First-principles data

Formula  Space group  observed  Theory  Volume by a learned potential, on a structure that it relaxed and DFT didn't [Å³ per atom]  Formation energy by a learned potential, on a structure that it relaxed and DFT didn't [eV per atom]  Energy above rivals by a learned potential, on a structure that it relaxed and DFT didn't [meV per atom]
Y2RhAu  Fm-3m, cubic  -  a learned potential, on a structure that the potential relaxed and DFT didn't  21.02  -0.847  43
RhTeCl  C2/m, monoclinic  -  a learned potential, on a structure that the potential relaxed and DFT didn't  22.73  -0.641  -25
B2O3  C2, monoclinic  B2O3 (P3121): volume = 9.05 Å³/atom (diffraction); B2O3 (phase not stated): formation enthalpy = -1272.8 kJ/mol (298 K, crystalline)  a learned potential, on a structure that the potential relaxed and DFT didn't  11.71  -2.641  45
Mo2Be2Al  Fdd2  -  a learned potential, on a structure that the potential relaxed and DFT didn't  12.01  -0.147  144
HfTiCu  Fmmm, orthorhombic  -  a learned potential, on a structure that the potential relaxed and DFT didn't  17.02  0.006  119
Li5InB4  Pmm2, orthorhombic  -  a learned potential, on a structure that the potential relaxed and DFT didn't  12.70  -0.189  63
MgAlAsO4  Pnma, orthorhombic  -  a learned potential, on a structure that the potential relaxed and DFT didn't  11.80  -2.528  157
LiZrNbN3  Imm2, orthorhombic  -  a learned potential, on a structure that the potential relaxed and DFT didn't  10.65  -1.357  28
LaMgGeB3  P4/mmm  -  a learned potential, on a structure that the potential relaxed and DFT didn't  14.82  -0.540  53
Na5CaRh2Ge2  P4mm, tetragonal  -  a learned potential, on a structure that the potential relaxed and DFT didn't  26.56  -0.338  72
K4HfTe3Br2  Cmcm, orthorhombic  -  a learned potential, on a structure that the potential relaxed and DFT didn't  34.59  -1.464  31
BaCdSb  P-6m2, hexagonal  -  a learned potential, on a structure that the potential relaxed and DFT didn't  32.54  -0.730  132
Tc4RuSi3  I4/mcm, tetragonal  -  a learned potential, on a structure that the potential relaxed and DFT didn't  13.19  -0.365  109
YNiRhPt3  P-6m2, hexagonal  -  a learned potential, on a structure that the potential relaxed and DFT didn't  16.63  -0.550  120
Cs2RbPt2Ge2Br  Cmcm, orthorhombic  -  a learned potential, on a structure that the potential relaxed and DFT didn't  34.70  -0.696  66
CuZnGa  P6_3/mmc, hexagonal  -  a learned potential, on a structure that the potential relaxed and DFT didn't  14.39  0.065  174
Pb2TiS2  P-3m1, trigonal  -  a learned potential, on a structure that the potential relaxed and DFT didn't  22.51  -0.873  14
Sr2PdH4  I4/mmm, tetragonal  -  a learned potential, on a structure that the potential relaxed and DFT didn't  13.98  -0.467  132
NaSnF3  Aem2  -  a learned potential, on a structure that the potential relaxed and DFT didn't  16.19  -2.618  26
LiMgGa2  Fm-3m, cubic  -  a learned potential, on a structure that the potential relaxed and DFT didn't  17.50  -0.180  61
Hf2MoRu3  P-3m1, trigonal  -  a learned potential, on a structure that the potential relaxed and DFT didn't  16.03  -0.384  176
Nd3MgAs5  P6_3/mcm, hexagonal  -  a learned potential, on a structure that the potential relaxed and DFT didn't  21.74  -1.138  159
SrIn8  I4/mmm, tetragonal  -  a learned potential, on a structure that the potential relaxed and DFT didn't  27.24  -0.136  54
CaPt3As  P4/nmm  -  a learned potential, on a structure that the potential relaxed and DFT didn't  18.07  -0.686  25